1. Ni3Ga2Al (Cmmm): r2SCAN meta-GGA net magnetization 0.00 μB per atom
2. monoclinic Zr6TaIn3C6Bi2 (No. 6): r2SCAN+rVV10 net magnetization 0.00 μB per atom
3. orthorhombic RaAgBiTe3 (No. 63): r2SCANh heat of formation -0.86 eV atom⁻¹
4. (0001) hexagonal Sr4Cd2As2Se3 surface (No. 194): r2SCAN+rVV10 surface formation energy 0.67 J/m2
5. (10-10) hexagonal SrCoAl4 surface (No. 191), no spin: r2SCAN meta-GGA WF 2.76 eV
6. Cs2Ti5O10 (Cmcm), (001) surface: r2SCAN meta-GGA surface formation energy 0.30 J/m2
7. (0 0 1) tetragonal Mg2Cr8Pd9Pt4Ag surface (No. 123): RPBE DFT-RPBE adsorption energy E_ads of O 0.39 eV, *CO adsorption energy ΔE from RPBE -1.09 eV, relative adsorption energy Ead(O) − Ead(CO) at the RPBE level 1.49 eV
8. V4O9 (C2/m): r2SCAN+U+rVV10 volume per atom 11.9 Å3/atom [lab value: V4O9 (Pnma): volume 11.76 Å³/atom (diffraction)]
9. (13-41) rhombohedral COS surface (No. 160): r2SCAN+rVV10 surface formation energy 0.11 J/m2
10. (11-20) rhombohedral Zr3Ir4 surface (No. 148): r2SCAN meta-GGA WF 4.27 eV
11. (1 1 1) orthorhombic BaHf4N6 surface (No. 65): r2SCAN meta-GGA valence band maximum below the vacuum level 3.64 eV
12. Al3VO6 (C2/c): r2SCAN+U bulk elastic modulus 205 GPa
13. orthorhombic Sc5Hf3 (No. 38): r2SCAN meta-GGA heat of formation 0.04 eV atom⁻¹
14. monoclinic BeAlSiAs3 (No. 5): r2SCAN meta-GGA modulus of rigidity 55 GPa, Young's modulus (Y) 134 GPa
15. Ba3SrSi2 (P21/m): DFT (PBEsol) mass per unit volume 4.36 g/cm3, E_hull (compound itself excluded from the hull) -1 meV atom⁻¹, density of states at the Fermi energy 0.02 per eV per atom
16. X2-Sc2SiO5: r2SCAN meta-GGA r2SCAN-calculated ε_inf 3.62
17. monoclinic TiIrO4 (No. 7): r2SCAN meta-GGA mass per unit volume 7.93 g/cm3, E_hull (compound itself excluded from the hull) 67 meV atom⁻¹, energy of cohesion 5.93 eV atom⁻¹
18. Lu3Al5O12 (Ia-3d): a learned potential, on slabs that it relaxed and DFT didn't Wulff-averaged surface energy from slabs optimized by a machine learning interatomic potential without DFT relaxation 2.16 J/m2, area fraction of the dominant facet family in the Wulff shape (MLIP-relaxed slabs, no DFT relaxation) 62 %, Wulff shape flatness (MLIP-relaxed slabs, no DFT relaxation) 1, equilibrium crystal shape (ECS) elongation from MLFF-relaxed slabs without DFT relaxation 1, sphericity Ψ of the Wulff construction from slabs optimized with a machine-learned interatomic potential and not with DFT 0.96
19. tetragonal AgCuZnSiS4 (No. 82): r2SCAN+rVV10 heat of formation -0.61 eV atom⁻¹
20. rhombohedral Sc4Rh3Sn (No. 166): r2SCAN meta-GGA modulus of rigidity 36 GPa, Young's modulus (Y) 99 GPa
21. orthorhombic Hf3Si2C (No. 65): r2SCAN meta-GGA mass per unit volume 10.66 g/cm3, energy of cohesion 6.78 eV atom⁻¹, density of states at the Fermi energy 0.193 per eV per atom
22. rhombohedral ordered Hf0.25Ti0.75C (No. 166): r2SCAN meta-GGA bulk elastic modulus 255 GPa
23. MgCu2-type ScNi2, elements: metals: r2SCAN meta-GGA formation energy E_f of the most favorable swap defect between two different elements 2.02 eV
24. (0001) trigonal Th2CuGa2Si3 surface (No. 156): r2SCAN meta-GGA surface formation energy 0.60 J/m2